Computed values

| crystal | space group | system | measured | method | result |
|---|---|---|---|---|---|
| TiSi2O6 | P-31m, no. 162 | - | - | vdW-DF2 | calculated smallest direct gap 2.238 eV |
| Sn2S3Se | C2/m | - | - | GW (G₀W₀@PBEsol) | calculated smallest direct gap 1.521 eV |
| TlCl2Br | Cm, no. 8 | under an applied pressure of 1.5 GPa | - | HSE06+D3 | calculated smallest direct gap 2.997 eV |
| germanium dioxide (GeO2) | P2_1/c, no. 14 | cell parameters taken from TiO2 | unstrained GeO2 (rutile, P42/mnm): band gap = 4.68 eV (10 K, optical absorption) | QSGW | calculated smallest direct gap 4.293 eV |
| La2Pd2O5 | P42/m | +3% shear strain between [001] and [110] | - | WC | calculated smallest direct gap 1.204 eV |
| MgZnSeS | P1, no. 1 | - | - | DFT-HSE06 | calculated smallest direct gap 2.925 eV |
| CaPbCdO2ICl | Cm | - | - | RS-DDH | calculated smallest direct gap 4.714 eV |
| LiSrP | P-6m2, no. 187 | - | - | CAM-B3LYP | calculated smallest direct gap 4.505 eV |
| LaAlF6 | Fm-3m | - | - | rSCAN | calculated smallest direct gap 7.354 eV |
| Ga2O3 | Pbcn | +2% uniaxial strain along [001] | unstrained Ga2O3 (β, C2/m): smallest direct gap = 4.9 eV (ARPES) | DFT-HSE06 | calculated smallest direct gap 4.317 eV; energy relative to the unstrained cell 3.250 meV/atom; uniaxial stress, positive in tension 5.431 GPa |
| Rb2CaZnF6 | Fm-3m, no. 225 | - | - | DFT-PBEsol | calculated smallest direct gap 5.760 eV |
| ordered Ga0.75Al0.25Sb | Amm2, no. 38 | under uniaxial strain of -1.2% in the [001] direction | - | HSEsol | calculated smallest direct gap 0.971 eV; energy relative to the unstrained cell 0.838 meV/atom; uniaxial stress, positive in tension -0.781 GPa |